Benchmark for Rb2PtF6 (P-3m1)

Lattice constant a
- calculated, PBEsol: 5.94 Å
- calculated, PBE: 6.092 Å
- experiment: 5.96 Å (trigonal)

Lattice constant c
- calculated, PBE: 4.989 Å
- calculated, PBEsol: 4.788 Å
- experiment: 4.805 Å (298 K, powder X-ray diffraction)